Ga$_{4}$BP$_{5}$ (I-4m2, No. 119)
functional: PBEsol
V/N: 18.2 Å3/atom

ordered In$_{1.5}$Al$_{0.5}$S$_{3}$ (R3, No. 146)
functional: HSE06
V/N: 20.8 Å3/atom

Li2BeSi (F-43m)
functional: RPA@r2SCAN
heat of formation: -0.18 eV atom⁻¹

In2Sc3P4N (Cm)
functional: PBEsol
remark: doubtful: the cell and its end members may not have kept one structure
ΔH$_{mix}$ relative to In$_{2}$Sc$_{3}$N$_{5}$ (C2/m) and In$_{2}$Sc$_{3}$P$_{5}$ (C2/m): 79.17 meV/atom

kesterite SnZnCu$_{2}$Se$_{4}$ (I-4, No. 82), at 3 GPa
functional: r2SCAN+rVV10
V/N: 21.9 Å3/atom
experimental value: SnZnCu2Se4 (I-42m) at ambient pressure: volume 22.93 Å³/atom (diffraction)

InAuSb2 (Cmmm)
functional: r2SCAN
heat of formation: -0.07 eV atom⁻¹

SnSc$_{2}$MgO$_{6}$ (R3, No. 146), at 8 GPa
functional: PBEsol
low-frequency dielectric constant: 13.5

ilmenite-type LiNbO3 (R-3), +0.5% biaxial strain in the (0001) plane
functional: r2SCAN
E(ε) − E(0): 0.567 meV/atom
mean in-plane stress σ$_{∥}$ (positive = tensile): 1.621 GPa

PdRb$_{2}$F$_{5}$ (P4/mmm, No. 123), -1.2% biaxial strain in the (100) plane
functional: PBEsol
remark: without LO-TO splitting
top zone-centre optical mode: 547 cm-1

In4AlN2Sb3 (R3m)
functional: PBEsol
heat of formation: 0.18 eV atom⁻¹

ZnGeO$_{3}$ (Amm2, No. 38)
functional: r2SCANh
calculated min. direct gap: 2.902 eV

PbAlLa$_{2}$ (Amm2, No. 38)
functional: PBEsol
DOS near E$_{F}$ (about ±0.2 eV): 1.078 states/eV per atom
⟨v$_{F}$⟩: 2.194 10⁵ m/s
polycrystalline shear modulus in the Voigt-Reuss-Hill approximation: 24.94 GPa
E$_{Hill}$: 64.72 GPa
Hill-averaged Poisson ratio: 0.297
polycrystalline longitudinal sound velocity: 3.519 km/s

Li$_{6}$NO$_{5}$I (F-43m, No. 216)
functional: AFQMC
E$_{coh}$: 3.794 eV atom⁻¹

CuPt$_{2}$Ta (Pmmm, No. 47)
functional: PET-OMat-S (machine-learned potential)
remark: without LO-TO splitting
top zone-centre optical mode: 182 cm-1

ilmenite-type NiMnO$_{3}$
functional: PBEsol+DMFT
max. long-lived d moment (PM state): 2.948 μB
largest unscreened (instantaneous) d-shell local moment: 3.132 μB

AlB$_{2}$P$_{3}$ (P3m1, No. 156), +0.75% uniaxial strain along [0001]
functional: r2SCAN
calculated min. direct gap: 1.760 eV

Ag4Zn2Si2Se7S (P1)
functional: PBEsol
average distance from Se to its 4 nearest neighbors: 2.492 angstrom

Al$_{2}$AuCuO$_{4}$ (P-6m2, No. 187), 1 + 1 superlattice
functional: r2SCAN
V/N: 10.5 Å3/atom

ordered Ta$_{0.5}$Nb$_{0.5}$SiC$_{2}$ (P3m1, No. 156)
functional: r2SCAN
calculated E$_{gap}$: 0.00 eV

GaAlAsBi (P3m1, No. 156), on the lattice of GaAlAsSb
functional: SCAN
DOS near E$_{F}$ (about ±0.2 eV): 0.086 states/eV per atom

CoTi$_{2}$ (I4/mmm, No. 139)
functional: HISS
total magnetic moment per atom: 0.15 μ_B/atom

AuRb$_{2}$H$_{5}$ (I4mm, No. 107)
functional: PBEsol+SOC
electron effective mass m*: 1.06 m_0

MoZr$_{2}$S$_{6}$ (C2/m, No. 12)
functional: HSE06
total magnetic moment per atom: 0.22 μ_B/atom

CoNb$_{2}$ (I4/mcm, No. 140), +1.5% biaxial strain in the (110) plane
functional: HSE06
V/N: 15.3 Å3/atom